{"compound": "In4As2NP", "space_group": "Cm, No. 8", "system": "+2% uniaxial strain along [001]", "method": "r2SCAN", "volume [Å³/atom]": 24}
{"compound": "Ag3La2Ba", "space_group": "P4/mmm, No. 123", "method": "PET-OMat-S (machine-learned potential)", "lowest ω_opt(Γ) (< 0 if imaginary) [cm^-1]": 31.94}
{"compound": "Al2ZnCoY", "space_group": "I4mm, No. 107", "method": "PBEsol", "near-Fermi-level density of states (DOS, window half-width ≈ 0.2 eV) [states/eV per atom]": 0.782, "isotropic shear modulus μ (Hill approximation) [GPa]": 31.94, "Young's modulus (Voigt–Reuss–Hill average) [GPa]": 86.62, "second-order elastic constant C11 [GPa]": 122.9, "second-order elastic constant C12 [GPa]": 87.06, "second-order elastic constant C13 [GPa]": 86.37}
{"compound": "ZrO2", "space_group": "P42/nmc", "system": "at 10 GPa", "method": "r2SCAN", "K_0 [GPa]": 242, "experimental value": "ZrO2 (ZrO2 type, 7-coordinated, P21/c) at ambient pressure: bulk modulus 210 GPa"}
{"compound": "Cu2Si", "space_group": "Fm-3m", "method": "LDA", "remark": "without LO-TO splitting", "top zone-centre optical mode [cm^-1]": 347}
{"compound": "ordered Ba0.5Ca0.5MoO4", "space_group": "I-4, No. 82", "method": "PBEsol", "remark": "doubtful", "m_e* [m0]": 2.23}
{"compound": "BaCuZnGa2", "space_group": "I-4m2", "system": "on the lattice of BaAuZnGa2", "method": "PBEsol", "ρλ figure of merit for c-axis transport [10⁻¹⁶ Ω m²]": 16.57}
{"compound": "Ga2BAlN3As", "space_group": "Pm, No. 6", "method": "r2SCAN", "volume [Å³/atom]": 12}
{"compound": "L10 PdNi", "method": "EAM (force field)", "isotropic shear modulus μ (Hill approximation) [GPa]": 49.42, "Young's modulus (Voigt–Reuss–Hill average) [GPa]": 134.0, "second-order elastic constant C11 [GPa]": 227.1, "second-order elastic constant C12 [GPa]": 94.84, "second-order elastic constant C13 [GPa]": 140.8, "second-order elastic constant C33 [GPa]": 188.4}
{"compound": "InCuNi2", "space_group": "P4/mmm, No. 123", "method": "PET-OMat-S (machine-learned potential)", "volume [Å³/atom]": 13}
{"compound": "GaRhCa", "space_group": "P4/nmm, No. 129", "method": "r2SCAN", "volume [Å³/atom]": 21}
{"compound": "PdFe", "space_group": "I4_1/amd, No. 141", "method": "HSE06", "volume [Å³/atom]": 14}
{"compound": "Ag2HgSiS2Se2", "space_group": "Fmm2", "method": "PBEsol", "remark": "doubtful: the gap is so narrow that the bands may be crossed or inverted", "theoretical E_g [eV]": 0.1}
{"compound": "MgHfRh4Zn2", "space_group": "P4/mmm", "method": "r2SCAN+SOC", "near-Fermi-level density of states (DOS, window half-width ≈ 0.2 eV) [states/eV per atom]": 0.344}
{"compound": "La3ZnO", "space_group": "Pm-3m, No. 221", "method": "SevenNet-l3i5 (machine-learned potential)", "K_0 [GPa]": 54}
{"compound": "ordered In0.5Ga0.5P0.25Sb0.75", "space_group": "Cm, No. 8", "system": "at 3 GPa", "method": "HSE06", "theoretical smallest valence-to-conduction band gap at the same k-point [eV]": 0.945}
{"compound": "AlCuIr2", "space_group": "Fm-3m, No. 225", "method": "WC", "near-Fermi-level density of states (DOS, window half-width ≈ 0.2 eV) [states/eV per atom]": 0.967, "average v_F [10⁵ m/s]": 3.760}
{"compound": "ordered In0.2Ga0.2Al0.6P", "space_group": "Imm2, No. 44", "system": "-0.5% biaxial strain in the (001) plane", "method": "PBEsol", "lowest ω_opt(Γ) (< 0 if imaginary) [cm^-1]": 63.10, "one-third of the trace of the high-frequency dielectric tensor": 9.230, "directionally averaged long-wavelength refractive index": 3.038}
{"compound": "GaRu2Sc3", "space_group": "P4/mmm, No. 123", "method": "optPBE-vdW", "formation energy per atom [eV per atom]": -0.7}
{"compound": "Nb2LuLaS8", "space_group": "I-4, No. 82", "method": "TM", "theoretical E_g [eV]": 1.1}
{"compound": "AgCuV3", "space_group": "Cmcm, No. 63", "method": "PET-OMat-S (machine-learned potential)", "isotropic shear modulus μ (Hill approximation) [GPa]": 41.66, "Young's modulus (Voigt–Reuss–Hill average) [GPa]": 114.2, "ω_max(Γ) of the simulation cell [cm^-1]": 295.6, "alloy formation enthalpy from the I4/mmm parent compounds V3Ag2 and V3Cu2 [meV per atom]": 47.05, "polycrystalline Poisson's ratio ν (Hill average)": 0.370, "polycrystalline P-wave velocity [km s⁻¹]": 5.144}
{"compound": "Cd2Cs2F4BrCl", "space_group": "I4mm, No. 107", "method": "SevenNet-0 (machine-learned potential)", "volume [Å³/atom]": 27}
{"compound": "AlMoO4", "space_group": "Cmmm, No. 65", "method": "PET-OMat-S (machine-learned potential)", "remark": "doubtful: it relaxed to a cell whose proportions differ from the given one's by over 8%", "isotropic shear modulus μ (Hill approximation) [GPa]": 113.8, "Young's modulus (Voigt–Reuss–Hill average) [GPa]": 289.7, "polycrystalline Poisson's ratio ν (Hill average)": 0.273, "polycrystalline P-wave velocity [km s⁻¹]": 8.530, "v_t (polycrystal) [km s⁻¹]": 4.769, "Debye characteristic temperature from elastic data [K]": 725.5}
{"compound": "ordered Ba2Mg0.5Zn0.5", "space_group": "P4/mmm, No. 123", "method": "WC+SOC", "near-Fermi-level density of states (DOS, window half-width ≈ 0.2 eV) [states/eV per atom]": 1.078}
{"compound": "Rh3TiY2", "space_group": "P4/mmm, No. 123", "method": "PET-OMat-S (machine-learned potential)", "remark": "without LO-TO splitting", "top zone-centre optical mode [cm^-1]": 264}
{"compound": "BeLiKTe2", "space_group": "P3m1, No. 156", "method": "vdW-DF3-opt2", "K_0 [GPa]": 29}
{"compound": "Ga2ZnS2Te2", "space_group": "C2, No. 5", "method": "PBEsol", "remark": "doubtful", "static relative permittivity": 12}
{"compound": "ZnMo4SiC2", "space_group": "P-6m2, No. 187", "method": "PET-MAD-S 1.6 (machine-learned potential)", "remark": "without LO-TO splitting", "top zone-centre optical mode [cm^-1]": 573}
{"compound": "CuAgZnSnS4", "space_group": "I-4", "method": "PBEsol+D3(BJ)+U", "theoretical smallest valence-to-conduction band gap at the same k-point [eV]": 0.405, "experimental value": "CuAgZnSnS4 (I-4): band gap 1.57 eV (film, reflectance)"}
{"compound": "Li2HgSnSeTe3", "space_group": "Cm", "system": "+2.4% uniaxial strain along [010]", "method": "HSE06", "remark": "without LO-TO splitting", "top zone-centre optical mode [cm^-1]": 341}
{"compound": "h-BN", "space_group": "P63/mmc", "system": "+1% uniaxial strain along [11-20]", "method": "HSE06", "theoretical E_g [eV]": 5.4, "experimental value": "unstrained BN (hexagonal, P63/mmc): band gap 6.4 eV (approximate)"}
{"compound": "ordered Cd0.25Mg0.75O", "space_group": "P-4m2, No. 115", "method": "r2SCAN", "volume [Å³/atom]": 13}